Simulation summary

formula  space group  case  expt.  method  calculated smallest direct gap [eV]
GeSi4  #8  (100) plane strained biaxially by -0.5%  -  PBE0@PBE  2.130
rutile TiO2  P42/mnm  -3% biaxial strain in the (100) plane  unstrained TiO2 (rutile, P42/mnm): smallest direct gap = 3.2 eV  DFT-LDA  2.180
Cu2PbO2  #15  +3.38% shear, axes [001] and [010]  unstrained Cu2PbO2 (C2/c): band gap = 1.7 eV (powder, optical measurement)  mBJ  0.625
Li2BiNbO6  Amm2  -  -  LAK  0.836